First-principles data

At the r2SCAN+rVV10 level, orthorhombic NaPb4S5 (Immm) shows a rigidity modulus of 24 GPa and a Young's modulus of 63 GPa. At the HSE06 hybrid DFT level, 3C-SiC shows a calculated band-gap energy of 2.2 eV. Experiment gives it a band gap of 2.4 eV (3C, 300 K). At the r2SCAN+rVV10 level, monoclinic Na2PtS3 (C2/m) shows a formation enthalpy of -0.9 eV atom⁻¹. According to HSE06 hybrid DFT, tetragonal SrNb2Sb2O9 (I4/mmm) has a net spin moment of 0.0 μ_B/atom. At the r2SCAN meta-GGA level, Y3Si4 (Cmcm) shows a width of the spectral range with hyperbolic behavior of 0.00 eV, a C*ab of 3, a CIELAB lightness of 77, a CIELAB a* of 3, a b* of 0.0 and a plasma energy (minimum over polarisation directions) of 2.73 eV. According to DD-r2SCANH with spin-orbit coupling, AgMgGaSe3 (Cm) has a DD-r2SCANH minimum direct gap minus fundamental gap of 0.05 eV. At the Meep, on r2SCAN+rVV10 level, tetragonal Ga2BiAs (I-42d) shows a wire-grid polarisation extinction ratio for 193 nm light of 13.4 dB and a wire grid polarizer transmission (193 nm) of 31 %. At the r2SCAN meta-GGA level, cubic PtAlGe (F-43m) shows a formation enthalpy of -0.7 eV atom⁻¹. According to r2SCAN+rVV10, CuCdAuSiTe4 (I-4) has an aa component of the lattice thermal conductivity tensor at 300 K (BTE with r2SCAN force constants) of 0.56 W/mK, a phonon thermal conductivity along b at 300 K from r²SCAN Boltzmann transport calculations of 0.56 W/mK, a c-axis κ_lat at 300 K from first-principles Boltzmann transport (r²SCAN) of 0.40 W/mK, a phonon mean free path at 50% cumulative lattice thermal conductivity at 300 K (BTE, r2SCAN) of 5.1 nm, an isotropic average of the lattice thermal conductivity tensor at 300 K without isotopic disorder (phonon Boltzmann equation, r2SCAN meta-GGA) of 0.52 W/mK and a r2SCAN BTE 4ph share of heat-carrying phonon scattering at T = 300 K of 27.6 %. At the r2SCAN meta-GGA level, tetragonal AgAl3P2Te2 (P-4m2) shows a density of 4.17 g/cm3, a signed distance to the hull of all other phases (positive above) of 60 meV/atom and a cohesion energy of 3.66 eV atom⁻¹. According to Boltzmann equation in r2SCAN+U, tetragonal Cu2ZnO4 (I41/amd) (temperature: 1000) has a mean fractional linewidth ⟨Γ/ω⟩ at T = 1000 K from the r2SCAN+U phonon Boltzmann equation of 5.17 %. According to r2SCAN+rVV10, the (11-20) surface of Mg4CdSe5 (P3m1) has a surface energy σ of 0.6 J/m2. At the r2SCAN meta-GGA level, orthorhombic La5Pt2Al3 (Cmcm) shows a Drude plasma frequency calculated with r2SCAN of 2.00 eV, an electrical resistivity of a square nanowire 8 nm wide at 300 K (r2SCAN) of 198.4 μΩ·cm, a phonon-limited resistivity at 77 K from the Ziman formula (r2SCAN) of 44.13 μΩ·cm, a τ_Drude(300 K) of 5.75 fs, a temperature coefficient of resistivity (TCR) due to electron-phonon scattering at 300 K, calculated with r2SCAN of 0.346 % per K and a resistivity anisotropy ρ_max/ρ_min (r2SCAN) of 1.46. At the Boltzmann equation in the hybrid HSE06 level, wurtsalt ZnZrN2 (temperature: 300) shows an average lattice thermal conductivity at 300 K from the Boltzmann transport equation (HSE06) of 9.25 W/mK, a smallest principal value of the HSE06 BTE lattice thermal conductivity tensor at 300 K of 8.90 W/mK, a lattice thermal conductivity anisotropy ratio κ_max/κ_min at 300 K (BTE, HSE06) of 1.06, a HSE06 mean relative line width of the phonon modes at 300 K from the Peierls-Boltzmann equation of 2.99 % and a wave-like tunneling fraction of κL at 300 K from the Boltzmann transport equation with HSE06 of 2.48 %. At the r2SCAN meta-GGA level, the (131) surface of Cr4AlB6 (Cmmm) shows a surface energy σ of 2.3 J/m2. According to HSE06 hybrid DFT, monoclinic Ca2B2O5 (P21/c) has a calculated smallest direct gap of 6.64 eV. According to G0W0@r2SCAN, tetragonal Li4RhH4 (I4/m) (start: r²SCAN) has a quasiparticle renormalization factor Z at EF from G₀W₀ on top of r²SCAN of 0.65, a band narrowing at EF from r2SCAN to G0W0 of -2 % and an occupied quasiparticle bandwidth from one-shot GW on r2SCAN of 1.09 eV. At the r2SCAN+rVV10 level, trigonal LiNb2Te4 (P3m1) shows a formation enthalpy of -0.6 eV atom⁻¹. At the perturbation theory (r2SCAN) level, CuAu-ordered CuInS2 shows an ε∞ used in AMSET of 9.0. At the r2SCAN meta-GGA level, orthorhombic CaRh2O4 (Pnma) shows an incompressibility of 203 GPa. At the HSE06 hybrid DFT level, monoclinic Mg2Si2As3P (C2) shows a calculated band-gap energy of 1.8 eV. At the r2SCAN meta-GGA level, cubic perovskite BaRuO3 shows an incompressibility of 176 GPa. At the r2SCAN meta-GGA level, rhombohedral ordered GeTe0.75Se0.25 (R3m) shows an e-ph coupling parameter for 0.1 doped holes per atom using the r²SCAN functional of 0.51, a logarithmic average frequency of the Eliashberg function α²F(ω) from r2SCAN with 0.1 doped holes per atom of 8.7 meV, a superconducting Tc from an anisotropic r2SCAN calculation at a hole concentration of 0.1 per atom of 1.1 K and a r2SCAN superconducting transition temperature at a doping of 0.1 holes per atom of 1.2 K. According to r2SCAN+rVV10, the tetragonal Ba3Sn2(2 1 1) surface (P4/mbm) has a surface energy σ of 0.6 J/m2. At the r2SCAN, with independent particles level, orthorhombic Sr2IrO3 (Immm) shows an Im(ñ) of the film at 193 nm of 0.67, a film n at 193 nm of 2.15 and a film thickness required to reach an optical density of 3 at 193 nm of 156 nm. According to r2SCAN+DMFT at 600 K with J = 1.2 eV and a fixed double counting, orthorhombic YFe5B2 (Immm) (j: 1.2, double counting: fixed, bands: r2scan, kelvin: 600) has a resistivity change with the assumed scattering rate scaled by 0.1 of 3 %, a DMFT-calculated S²/ρ in the PM phase at 600 K of 0.0 μW/(cm K²) and a κe(600 K) from paramagnetic DMFT of 10.7 W/mK. According to a model fitted to full electron-phonon transport (PBEsol, on bands fitted to HSE06's), ilmenite-type ZnGeO3 has a peak directionally averaged thermoelectric power factor for holes, predicted by a model fit to full matrix elements of 9.9 μW/(cm K²). According to GW (G0W0@r2SCAN), Na2Ti6O13 (C2/m) (start: r²SCAN) has a calculated band-gap energy of 5.0 eV. In the lab, Na2Ti6O13 (C2/m) shows a band gap of 3.5 eV (powder). According to r2SCAN+DMFT at 600 K, cubic Ca4Ru6O19 (I23) (double counting: following, bands: r2scan, kelvin: 600) has a resistivity change with the assumed scattering rate scaled by 0.1 of 23 % and a κe(600 K) from paramagnetic DMFT of 3.0 W/mK. According to r2SCAN meta-GGA, Cr23C6-type Fe23B6 (Fm-3m) has a V/N of 10 Å^3/atom. When it is measured, the volume is 10.74 Å³/atom (diffraction). At the HSEsol, of the electrons alone, at long wavelengths level, rhombohedral CsErS2 (R-3m) shows a birefringence Δn of 0.110 and a RI of 2.156. According to r2SCAN meta-GGA, Fe5Ga2Si (I4/mmm) has a V/N of 12 Å^3/atom.